compound & space group & system & theory & remark & result & observed \\
\hline
CrMn$_2$Pt & Fm$\bar{3}$m & - & LDA (VWN) & doubtful & electronic DOS in a window of about ±0.2 eV centered on the Fermi energy 1.101 states/eV per atom; average Fermi velocity 3.001 10⁵ m/s; electron spin polarization in an energy window around E$_F$ -15.19 %; largest local magnetic moment (spin contribution) 3.539 μ_B & - \\
Ni2In & Cmcm & -1.5% uniaxial strain along [100] & PET-MAD-S 1.6 (machine-learned potential) & - & energy difference ΔE with respect to the unstrained lattice 0.474 meV atom⁻¹; longitudinal stress in uniaxial tension (+) or compression (−) -0.663 GPa & - \\
NiAg$_6$ & I4/mmm & - & WC & doubtful: the average over energy may be far from the value at the Fermi level itself, and can even change the other way & electronic DOS in a window of about ±0.2 eV centered on the Fermi energy 0.428 states/eV per atom & - \\
SrPtGa6 & P4/mmm & - & MACE-MPA-0 (machine-learned potential) & without LO-TO splitting & highest-frequency Γ mode without LO–TO splitting 213 cm⁻¹ & - \\
TaWMo$_2$C$_4$ & P3m1 & external pressure of 4.5 GPa & r2SCAN & - & electronic DOS in a window of about ±0.2 eV centered on the Fermi energy 0.321 states/eV per atom & - \\
GaAl3P3Sb & R3m & - & HISS+SOC & - & stiffness matrix element C13 42.82 GPa; stiffness matrix element C33 169.3 GPa; stiffness matrix element C44 44.88 GPa; Poisson's ratio (Voigt–Reuss–Hill average) 0.252; Vickers hardness predicted by an empirical model 7.561 GPa; longitudinal sound velocity v$_l$ (polycrystalline) 6.648 km/s & - \\
In$_2$SnF$_6$ & C2/m & - & PET-OMat-S (machine-learned potential) & without LO-TO splitting & highest-frequency Γ mode without LO–TO splitting 500 cm⁻¹ & - \\
WTiSn2Se8 & C2/m & - & PET-OMAD-S (machine-learned potential) & - & arithmetic mean of the Voigt and Reuss shear moduli 19.34 GPa; modulus of elasticity (Hill average) 48.14 GPa; Poisson's ratio (Voigt–Reuss–Hill average) 0.245; longitudinal sound velocity v$_l$ (polycrystalline) 3.032 km/s; aggregate shear-wave velocity V$_S$ 1.763 km/s; Debye temperature from elastic constants 200.5 K & - \\
tetrataenite (FeNi) & - & - & WC & - & total magnetic moment per atom 1.56 μ_B/atom & FeNi (alloy, Fm-3m): saturation moment per atom 1.64 μB (magnetic induction) \\
MnGe2 & P4/mmm & spins alternating (110) planes & TM & - & electronic DOS in a window of about ±0.4 eV centered on the Fermi energy 0.799 states/eV per atom; largest local magnetic moment (spin contribution) 0.722 μ_B & - \\
CdAl$_2$HfO$_6$ & P$\bar{6}$m2 & - & mBEEF & - & average volume per atom 12.5 Å^3/atom & - \\
HfZrTaNbSn$_2$ & Aem2 & - & r2SCAN & - & ΔE$_f$ -0.38 eV atom⁻¹ & - \\
Ta2Ru2Al & P4/mbm & - & LDA & - & calculated energy gap 0.00 eV & - \\
W2Ir4CuNi & P4/nmm & - & LDA & - & electronic DOS in a window of about ±0.4 eV centered on the Fermi energy 0.687 states/eV per atom & - \\
V$_3$Ta$_2$Al & P4/mmm & - & r2SCAN+rVV10 & - & electronic DOS in a window of about ±0.2 eV centered on the Fermi energy 0.960 states/eV per atom & - \\
tetragonal Cr$_2$B & - & under uniaxial strain of +1% in the [001] direction & PBEsol & - & 589 nm reflectivity 59.78 %; real part of the complex refractive index at 589 nm 3.679; extinction coefficient k at 589 nm 3.834; real part of the complex refractive index at 193 nm 1.272; extinction coefficient k at 193 nm 2.379 & - \\
HgZn$_6$Te$_7$ & R3m & - & PBEsol & - & CBM effective mass 0.06 m0 & - \\
TiFe$_4$In & F$\bar{4}$3m & under biaxial strain of +1.6% in the (111) plane & WC & doubtful & calculated energy gap 0.00 eV & - \\
Cd$_3$In & Pm$\bar{3}$m & under biaxial strain of +1.6% in the (001) plane & SevenNet-l3i5 (machine-learned potential) & - & average volume per atom 24.3 Å^3/atom & - \\
Ni4InSn2Sb & Pmm2 & - & HSE06 & - & ΔE$_f$ -0.17 eV atom⁻¹ & - \\
SiO2 & P21/c & - & SG4 & doubtful & m$_h$* (harmonic average over directions) 2.806 m0 & - \\
NiCu$_6$Al$_7$ & P2/m & - & BEEF-vdW & - & average volume per atom 13.3 Å^3/atom & - \\
CaPS3 & R-3 & +4.5% uniaxial strain along [1-100] & HSE06+D3 & - & calculated lowest direct band-gap energy E$_{dir}$ 3.876 eV; energy difference ΔE with respect to the unstrained lattice 8.425 meV atom⁻¹; longitudinal stress in uniaxial tension (+) or compression (−) 2.511 GPa & - \\
Sn$_3$PtS$_6$Se$_2$ & P3m1 & - & r2SCAN+D3(BJ) & - & ΔE$_f$ -0.52 eV atom⁻¹ & - \\
Cu$_3$SO$_4$F & P$\bar{4}$3m & - & SevenNet-l3i5 (machine-learned potential) & - & ΔE$_f$ -0.78 eV atom⁻¹ & - \\
HfNiGe$_2$ & Pmn2$_1$ & - & r2SCAN & - & electronic DOS in a window of about ±0.2 eV centered on the Fermi energy 0.385 states/eV per atom & - \\
WMo$_2$S$_6$ & - & 2D sheet, +3% equibiaxial in-plane strain & PBEsol & - & E$_{vac}$ − E$_{VBM}$ 5.76 eV & - \\
LaPtAuPb$_2$ & P4/nmm & - & LDA & - & electronic DOS in a window of about ±0.2 eV centered on the Fermi energy 0.438 states/eV per atom & - \\
Ta$_2$SnO$_6$ & C2/c & under biaxial strain of -1.5% in the (010) plane & HSE06 & - & average volume per atom 12.8 Å^3/atom & unstrained Ta2SnO6 (Cc): volume 12.85 Å³/atom (diffraction) \\
Ti$_3$MoCu$_3$ & R3m & - & r2SCAN & - & lattice constant a 2.781 Å; lattice constant c 46.12 Å; mass density 6.941 g/cm^3; average nearest-neighbor distance 2.637 Å; smallest first-neighbour distance of copper 2.507 Å; longest Cu–neighbour distance in the first coordination sphere 2.781 Å & - \\
C4H10Br2AuN10 & P-1 & - & rVV10 & - & ΔE$_f$ -0.03 eV atom⁻¹ & - \\
NpPd$_2$Si$_2$ & I4/mmm & under biaxial strain of +1.2% in the (110) plane & r2SCAN-L & not the ground state & total magnetic moment per atom 0.77 μ_B/atom & - \\